Simulation summary

fcc copper by GGA-PBEsol -> lattice parameter a 3.568 Å, mass per unit volume 9.296 g/cc, average nearest-neighbor distance ⟨d$_{NN}$⟩ 2.523 Å; vs experimental value: a = 3.615 Å (face-centered cubic, 300 K), density 8.94 g/cm³ (fcc)
O$_4$SiSn (Fmmm), pressure: 6 GPa by GGA-PBE (remark: doubtful) -> lattice parameter a 5.537 Å
Bi$_2$FeO$_6$Ru (R3) by GGA-PBEsol -> lattice parameter a 5.618 Å, lattice parameter c 13.29 Å, mass per unit volume 9.200 g/cc, average nearest-neighbor distance ⟨d$_{NN}$⟩ 2.069 Å, shortest bond length from Ru to its first coordination sphere 2.020 Å, maximum distance from Ru to its first-shell neighbors 2.025 Å
Ba$_2$O$_6$SnTa (P4/mmm) by GGA-PBEsol -> lattice parameter a 4.148 Å, lattice parameter c 8.430 Å, mass per unit volume 7.672 g/cc, average nearest-neighbor distance ⟨d$_{NN}$⟩ 2.209 Å, shortest bond length from Ba to its first coordination sphere 2.929 Å, maximum distance from Ba to its first-shell neighbors 2.985 Å